- CoFeK2Se4 (C2, monoclinic), (001) biaxial strain, ε = +2.4%: GGA-PBE cell volume per atom 29 Å³/atom
- B2 W0.5Mo0.5 (Pm-3m, cubic), starting from the P4/mmm structure: GGA-PBE electronic density of states near the Fermi level (within about 0.2 eV) 0.521 states/eV per atom
- MgPb3Se4 (R-3m, rhombohedral): LAK directionally averaged hole effective mass (harmonic mean) 0.206 m0
- In3AsSb2 (Imm2, orthorhombic), (001) biaxial strain, ε = +0.75%: GGA-PBEsol lowest optical-branch frequency at the BZ center (negative for an imaginary mode) 39.96 cm⁻¹
- ordered Ga0.5Al0.5P (P3m1, trigonal), uniaxial strain ε = +1% along [0001]: GLLB-SC electron band mass 0.30 m0
- AuPt7 (Fm-3m, cubic): GGA-PBEsol (remark: doubtful: it includes the strain energy of another functional's geometry) ΔHf 0.0 eV per atom
- 1T-SnSSe, uniaxial strain ε = +3.6% along [11-20]: PBE+D3(BJ) (remark: without LO-TO splitting) ω_max(Γ) 297 cm⁻¹
- Fe3N4 (Fd-3m, cubic), in the unit cell of Fe3O4: PBE+U total magnetic moment per atom 0.4 μB per atom
- BAl3Sb2As2 (Amm2, orthorhombic): GGA-PBEsol lowest optical-branch frequency at the BZ center (negative for an imaginary mode) 39.93 cm⁻¹
- TlZn3PAs2 (P-6m2, hexagonal): SCAN electronic density of states near the Fermi level (within about 0.2 eV) 0.436 states/eV per atom
- ordered WSe0.5Te1.5 (P-3m1, trigonal), P-3m1-ordered, unlike-pair fraction 5%: PBE+D3(BJ) total energy with respect to the P3m1 configuration with 20% unlike-atom pairs 1.321 meV atom⁻¹
- WNb2TaC2 (P3m1, trigonal), (0001) biaxial strain, ε = -3%: GGA-PBE unit-cell parameter a 3.024 Å, lattice constant c 19.91 Å, density 12.10 g/cc, mean NN distance 2.149 Å, shortest W–neighbor distance in the first coordination shell 2.118 Å, d_max from W to its first coordination shell 2.119 Å
- weberite-type TaY3O7 (C222_1, orthorhombic), (001) biaxial strain, ε = -1.5%: GGA-PBEsol cell volume per atom 13 Å³/atom [lab value: unstrained TaY3O7 (C2221): volume 13.17 Å³/atom (diffraction)]
- SnAl2PbO6 (R3, rhombohedral): GGA-PBE ΔHf -2.0 eV per atom
- B2 CoFe: GGA-PBEsol ΔHf 0.0 eV per atom
- Mo2WS4TeSe, sheet, biaxial strain ε∥ = +1.5%: LAK calculated direct gap Eg,dir 1.674 eV
- SrO2 (I4/mmm): WC cell volume per atom 14 Å³/atom [lab value: volume 13.76 Å³/atom (diffraction)]
- Fe3CoB4 (Pm), +2% uniaxial strain along [001]: GGA-PBEsol electronic density of states near the Fermi level (within about 0.2 eV) 0.680 states/eV per atom, spin polarization ratio near the Fermi energy -71.52 %, maximum spin magnetic moment on a single atom 1.255 μB, total energy per atom referenced to zero strain 2.084 meV atom⁻¹, uniaxial normal stress (compression negative) 4.581 GPa
- B2 HgLi: GGA-PBE ΔHf -0.4 eV per atom [lab value: formation enthalpy -20.8 kcal/mol]
- HgAg2SiO4 (Pc, monoclinic), ε = +1.6% along [010], all other strain components zero: GGA-PBEsol total energy per atom referenced to zero strain 1.240 meV atom⁻¹, uniaxial normal stress (compression negative) 2.175 GPa
- elemental iron (I4/mmm, tetragonal), (100) biaxial strain, ε = -2%: GGA-PBEsol electronic density of states near the Fermi level (within about 0.4 eV) 1.301 states/eV per atom, maximum spin magnetic moment on a single atom 1.312 μB [lab value: unstrained Fe (γ, Fm-3m): ordered moment 0.7 μB (for Fe, neutron diffraction)]
- niobium monophosphide (I4_1md, tetragonal), under biaxial strain of -3% in the (001) plane, other dimensions fixed: PET-MAD-S 1.6 (machine-learned potential) total energy per atom referenced to zero strain 39.77 meV atom⁻¹, mean biaxial stress (tension positive) -14.16 GPa
- MgCaCl4 (C2/m, monoclinic), uniaxial strain ε = +2% along [010]: PBE+D3 calculated energy gap 4.6 eV
- TaPtS3Se, sheet, -2% biaxial strain in its plane: GGA-PBEsol (remark: doubtful) E_vac − EF 5.0 eV
- zinc-blende gallium(III) nitride: LAK cell volume per atom 12 Å³/atom [lab value: GaN (P63mc): volume 11.52 Å³/atom (diffraction)]
- bismuth triselenide, sheet: HSE06@PBE ionization potential 6.3 eV
- ordered CdS0.2Te0.8 (R3m, rhombohedral): LDA cell volume per atom 31 Å³/atom
- HgPbTe2 (R3m, rhombohedral), (0001) biaxial strain, ε = +3.6%: r2SCAN+D3(BJ) unit-cell parameter a 4.731 Å, lattice constant c 24.54 Å, density 6.946 g/cc, mean NN distance 2.933 Å, shortest Hg–neighbor distance in the first coordination shell 2.787 Å, d_max from Hg to its first coordination shell 3.098 Å
- InZnLu6C2 (P4/mmm, tetragonal): GGA-PBEsol unit-cell parameter a 4.699 Å, lattice constant c 9.424 Å, density 10.01 g/cc, mean NN distance 2.545 Å, shortest In–neighbor distance in the first coordination shell 3.323 Å, d_max from In to its first coordination shell 3.343 Å
- Ni3IrGe2Si2 (Pm, monoclinic): PET-OMat-S (machine-learned potential) lowest optical-branch frequency at the BZ center (negative for an imaginary mode) 102.7 cm⁻¹
- NbZr2W3N6 (P3m1): MACE-MPA-0 (machine-learned potential) elastic stiffness constant C44 96.10 GPa
- h-BN (P63/mmc), +1.5% biaxial strain in the (0001) plane, other dimensions held: GLLB-SC calculated direct gap Eg,dir 6.222 eV [lab value: BN (hexagonal (h-BN), P63/mmc): smallest direct gap 6.4 eV (film, 300 K, photocurrent spectroscopy)]